WSTe in P-6m2 (at 3 GPa) was studied in PBE+D3(BJ) (remark: doubtful: the gap is so narrow that the bands may be crossed or inverted), where its calculated smallest direct gap equals 0.323 eV. Mn3CoSi4 in R3 was studied in PET-OMat-S (machine-learned potential), where its shear modulus (Hill average) equals 125.2 GPa, its Young's modulus (Hill average) equals 300.3 GPa, its elastic constant C11 equals 329.5 GPa, its elastic constant C12 equals 86.86 GPa, its elastic constant C13 equals 78.89 GPa and its elastic constant C33 equals 350.6 GPa. Ga<sub>2</sub>BP<sub>3</sub> in P3m1 was studied in rev-vdW-DF2 (remark: doubtful), where its electron effective mass equals 0.40 electron masses. Within GFN1-xTB (tight binding), CuAu-ordered GaAlAs<sub>2</sub> in P-4m2 (-1% biaxial strain in the (001) plane) is found to have an energy relative to the unstrained cell of 1.218 meV/atom and a mean in-plane stress, positive in tension of -0.870 GPa. Within PBE, BaSrHfZrO6 in Pmmm is found to have a volume of 15 Å³ per atom. Within PBEsol, ScNiZn<sub>2</sub> in Fm-3m is found to have a formation energy of -0.3 eV per atom. HgZnSSe in P3m1 was studied in PBEsol, where its lowest optical phonon at the zone centre (negative if imaginary) equals 31.54 cm⁻¹. Within MACE-MPA-0 (machine-learned potential), Y2MnNiO6 in P-6m2 is found to have a shear modulus (Hill average) of 56.16 GPa, a Young's modulus (Hill average) of 148.7 GPa, an elastic constant C11 of 193.1 GPa, an elastic constant C12 of 103.1 GPa, an elastic constant C13 of 116.0 GPa and an elastic constant C33 of 210.9 GPa. In the lab, unstrained MgSiO3 (R-3) shows a volume of 8.75 Å³/atom (diffraction). Within r2SCAN+rVV10, ilmenite-type MgSiO<sub>3</sub> (+2% uniaxial strain along [0001]) is found to have a volume of 9 Å³ per atom. MgB<sub>2</sub>ZrO<sub>6</sub> in R-3 was studied in PBE, where its formation energy equals -2.8 eV per atom. Within PBE, TaMo<sub>2</sub> in Fmmm is found to have a density of states within about 0.2 eV of the Fermi level of 0.534 states/eV per atom, a mean Fermi velocity of 7.290 10⁵ m/s, a shear modulus (Hill average) of 98.98 GPa, a Young's modulus (Hill average) of 261.0 GPa, a Drude plasma energy (mean over directions) of 7.449 eV and a resistivity times mean free path, ρλ (mean over directions) of 7.583 10⁻¹⁶ Ω m². TaW in Cmmm was studied in rev-vdW-DF2, where its density of states within about 0.2 eV of the Fermi level equals 0.731 states/eV per atom, its mean Fermi velocity equals 6.479 10⁵ m/s, its shear modulus (Hill average) equals 80.97 GPa, its Young's modulus (Hill average) equals 219.3 GPa, its Poisson's ratio (Hill average) equals 0.354 and its longitudinal speed of sound in a polycrystal equals 4.453 km/s.